First-principles data

ordered GaP0.5Sb0.5 (space group P3m1, no. 156) / DFT-PBEsol (remark: without LO-TO splitting) / highest optical phonon frequency at Γ: 340 cm^-1
PdPtSn2 (space group P-3m1) / DFT-PBEsol / ρ: 11.24 g/cc / mean nearest-neighbour (NN) spacing: 2.728 Å / unit cell dimension a: 4.101 Å / unit-cell parameter c: 5.465 Å / average of the 8 shortest interatomic distances from the Pt site: 2.728 Å
L12 TiPd3 / DFT-PBEsol / mean magnitude of the group velocity on the Fermi surface: 2.544 10⁵ m/s / intraband plasma frequency ω_p (isotropic average): 2.628 eV / direction-averaged ρλ: 31.71 10⁻¹⁶ Ω m²
cubic perovskite CsHgF3 / mBJ / electron effective mass m*: 0.47 m_0
GaBPSb (space group P3m1, no. 156) / DFT (LDA) / calculated E_g^dir: 0.800 eV
anti-CdCl2-type caesium oxide, at a pressure of 3 GPa / DFT-PBEsol / incompressibility: 31 GPa
B1 lithium bromide / DFT-PBE / cell volume per atom: 20.9 Å3/atom; vs experimental value: volume = 20.81 Å³/atom (diffraction)
AuCu3-type YIn3 (space group Pm-3m, no. 221) / DFT (r2SCAN) / cell volume per atom: 24.6 Å3/atom; vs experimental value: volume = 24.33 Å³/atom (diffraction)
TaRuRhAl (space group P4mm) / DFT (r2SCAN) / unit cell dimension a: 3.002 Å / unit-cell parameter c: 6.449 Å / ρ: 11.77 g/cc / mean nearest-neighbour (NN) spacing: 2.617 Å
TiTaC2 (space group P4/mmm, no. 123) / DFT (r2SCAN) / ab-plane electron-phonon resistivity at 300 K: 15.90 uOhm cm / c-axis resistivity due to electron-phonon scattering at 300 K: 14.28 uOhm cm / λ_ep: 0.530 / electron mean free path at 300 K: 6.423 nm
ordered Ge0.5Si0.5C (space group P-6m2, no. 187), -3% [1-100] uniaxial strain / PBE+D3(BJ) / unit cell dimension a: 3.100 Å / ρ: 3.661 g/cc / mean nearest-neighbour (NN) spacing: 1.799 Å / distance from germanium to the closest atom in its first coordination shell: 1.801 Å / longest Ge–X distance (X = first-shell neighbor): 1.814 Å / average transverse strain: 0.514 %
rock-salt zirconium carbide, (001) in-plane biaxial strain of +0.75% / DFT-PBEsol / density of electronic states g(E) within roughly 0.2 eV on either side of the Fermi level: 0.154 states/eV per atom / mean magnitude of the group velocity on the Fermi surface: 5.529 10⁵ m/s / intraband plasma frequency ω_p (isotropic average): 3.188 eV / free-carrier plasma energy in the ab plane: 3.213 eV / direction-averaged ρλ: 31.18 10⁻¹⁶ Ω m² / product of resistivity and electron mean free path in the ab plane: 30.48 10⁻¹⁶ Ω m²